Within r2SCAN meta-GGA, SrAlB3O7 (space group Cmme) is found to have a shear modulus of 136 GPa, a Young's modulus of 332 GPa, a Poisson ratio of 0.22, a density of 4.07 g/cm³, a hydrostatic bulk modulus of 197 GPa and a universal anisotropy index of 0.15.
intermetallic Ba₂Au₃InBi₄ (space group P4̄m2) was studied in r2SCAN+rVV10, where its shear modulus equals 12.4 GPa, its Young's modulus equals 34.7 GPa, its Poisson ratio equals 0.40, its density equals 10.1 g/cm³, its hydrostatic bulk modulus equals 56.4 GPa and its universal anisotropy index equals 0.71.
aluminum selenide (Al₂Se₅) (space group C2/m) was studied in r2SCAN+rVV10, where its shear modulus equals 15.1 GPa, its Young's modulus equals 37.2 GPa, its Poisson ratio equals 0.23, its density equals 4.27 g/cm³, its hydrostatic bulk modulus equals 19.6 GPa and its universal anisotropy index equals 2.3.
Within r2SCAN meta-GGA, intermetallic Sr₂Pd₂Ga₃ (space group C2/m) is found to have a shear modulus of 18.5 GPa, a Young's modulus of 49.3 GPa, a Poisson ratio of 0.33, a density of 5.96 g/cm³, a hydrostatic bulk modulus of 48.7 GPa and a universal anisotropy index of 3.0.
Within r2SCAN meta-GGA, intermetallic Nb₅W₅Mo₂ (space group C2/m) is found to have a shear modulus of 95.8 GPa, a Young's modulus of 255 GPa, a Poisson ratio of 0.33, a density of 13.1 g/cm³, a hydrostatic bulk modulus of 248 GPa and a universal anisotropy index of 0.34.
Sc₄C₂P (space group Cmcm) was studied in r2SCAN meta-GGA, where its shear modulus equals 84.7 GPa, its Young's modulus equals 207 GPa, its Poisson ratio equals 0.23, its density equals 3.55 g/cm³, its hydrostatic bulk modulus equals 126 GPa and its universal anisotropy index equals 0.14.
Ba3In4Al2 (space group C2/m) was studied in r2SCAN meta-GGA, where its shear modulus equals 23.7 GPa, its Young's modulus equals 58.2 GPa, its Poisson ratio equals 0.22, its density equals 4.93 g/cm³, its hydrostatic bulk modulus equals 34.2 GPa and its universal anisotropy index equals 0.18.
intermetallic RhAu₇ (space group Fm3̄m) was studied in r2SCAN meta-GGA, where its shear modulus equals 17.1 GPa, its Young's modulus equals 49.5 GPa, its Poisson ratio equals 0.45, its density equals 18.1 g/cm³, its hydrostatic bulk modulus equals 163 GPa and its universal anisotropy index equals 1.7.
MnTe₆O₁₃ (space group R3̄) was studied in r2SCAN+U, where its shear modulus equals 31.1 GPa, its Young's modulus equals 74.8 GPa, its Poisson ratio equals 0.20, its density equals 5.77 g/cm³, its hydrostatic bulk modulus equals 42.0 GPa and its universal anisotropy index equals 0.59.
Within r2SCAN+rVV10, CuIn2AsSe2 (space group I-4m2) is found to have a shear modulus of 24.3 GPa, a Young's modulus of 64.6 GPa, a Poisson ratio of 0.33, a density of 5.71 g/cm³, a hydrostatic bulk modulus of 62.6 GPa and a universal anisotropy index of 0.90.
Within r2SCAN meta-GGA, B-gadolinium oxide is found to have a shear modulus of 61.7 GPa, a Young's modulus of 162 GPa, a Poisson ratio of 0.31, a density of 8.32 g/cm³, a hydrostatic bulk modulus of 142 GPa and a universal anisotropy index of 0.92. In the lab, it shows a shear modulus of 58 GPa (monoclinic, polycrystal, 293 K, zero porosity, read from graph), a Young's modulus of 157 GPa (powder, sonic resonance), a density of 8220 kg/m³ (monoclinic) and a bulk modulus of 147 GPa (powder, pressure-volume equation of state). In the lab, Gd2O3 (cubic, Ia-3) shows a Poisson's ratio of 0.276 (293 K).
Within r2SCAN meta-GGA, zinc palladium oxide (Zn₂Pd₃O₈) (space group C2/m) is found to have a shear modulus of 30.3 GPa, a Young's modulus of 85.0 GPa, a Poisson ratio of 0.40, a density of 6.57 g/cm³, a hydrostatic bulk modulus of 142 GPa and a universal anisotropy index of 40.
Within r2SCAN meta-GGA, Sc2Co2Zn (space group Immm) is found to have a shear modulus of 42.4 GPa, a Young's modulus of 113 GPa, a Poisson ratio of 0.33, a density of 5.82 g/cm³, a hydrostatic bulk modulus of 110 GPa and a universal anisotropy index of 0.46.
Within r2SCAN meta-GGA, intermetallic TaV₂Ga (space group P4/mmm) is found to have a shear modulus of 88.1 GPa, a Young's modulus of 219 GPa, a Poisson ratio of 0.24, a density of 9.65 g/cm³, a hydrostatic bulk modulus of 143 GPa and a universal anisotropy index of 0.89.
indium rhodium telluride (InRh₄Te₈) (space group F4̄3m) was studied in r2SCAN+rVV10, where its shear modulus equals 10.6 GPa, its Young's modulus equals 30.0 GPa, its Poisson ratio equals 0.41, its density equals 7.12 g/cm³, its hydrostatic bulk modulus equals 54.7 GPa and its universal anisotropy index equals 0.01.
intermetallic RuPt₅ (space group P4/mmm) was studied in r2SCAN meta-GGA, where its shear modulus equals 89.1 GPa, its Young's modulus equals 242 GPa, its Poisson ratio equals 0.36, its density equals 19.9 g/cm³, its hydrostatic bulk modulus equals 282 GPa and its universal anisotropy index equals 0.13.